Simulation summary

## Hf3TiAl2C2 (space group P3m1, trigonal), biaxial ε∥ = -0.75%, (10-10) plane
r2SCAN results
lattice constant c: 14.06 Å
density: 8.754 g/cm³
mean distance to the nearest neighbour: 2.386 Å
shortest distance from Hf to its first shell of neighbours: 2.233 Å
longest distance from Hf to its first shell of neighbours: 2.251 Å
strain normal to the (10-10) plane: 0.323 %

## SnSi2 (space group I4/mmm, tetragonal)
PBE results
remark: doubtful: it includes the strain energy of another functional's geometry
energy relative to the P-3m1 structure: 197.4 meV/atom

## Cd4S3Se (space group P3m1, trigonal)
LDA results
volume: 25.2 Å³/atom

## GaSnTe2 (space group P4/mmm)
vdW-DF-cx results
volume: 29.4 Å³/atom

## SrLi4CTe (space group R3m, rhombohedral)
PET-MAD-S 1.6 (machine-learned potential) results
volume: 18.1 Å³/atom

## Ni6AuCu2Sn3 (space group P-3m1, trigonal), under biaxial strain of +2% in the (0001) plane, other dimensions fixed
PW91 results
calculated band gap: 0.00 eV

## NiZnSn2 (space group P-3m1), -3% biaxial strain in the (0001) plane, other dimensions held
PBEsol results
calculated band gap: 0.00 eV

## zinc-blende InP (space group F-43m)
PET-OMAD-S+D3(BJ) (machine-learned potential) results
shear modulus (Hill average): 31.23 GPa
Young's modulus (Hill average): 81.72 GPa
elastic constant C11: 97.00 GPa
elastic constant C12: 58.08 GPa
elastic constant C44: 42.89 GPa
Poisson's ratio (Hill average): 0.308
experiment: shear modulus 36.5 GPa (zincblende, isotropic polycrystal average), Young's modulus 89 GPa, C11 102.2 GPa (single crystal, 298 K), C12 57.6 GPa (single crystal, 298 K), C44 46 GPa, Poisson's ratio 0.369 (zincblende, single crystal, 300 K, stress and transverse strain within {111} plane, from measured elastic constants, ultrasonic wave velocities)

## SiGe (space group P63/mmc)
PBE+D2 results
remark: doubtful: it includes the strain energy of another functional's geometry
energy of formation: 0.31 eV/atom

## HfZrTi2O8 (space group Pm, monoclinic)
PBEsol results
calculated smallest direct gap: 3.420 eV

## WMo3S8 (space group Imm2, orthorhombic)
GFN1-xTB (tight binding) results
remark: doubtful: it relaxed to a cell whose proportions differ from the given one's by over 8%
mean electron mass: 0.83 m_e

## double perovskite Cs2NaBiF6, in the Cs2NaYF6 lattice
PBE results
mean distance to the nearest neighbour: 2.476 Å
mean distance from the Bi site to its 6 nearest neighbours: 2.278 Å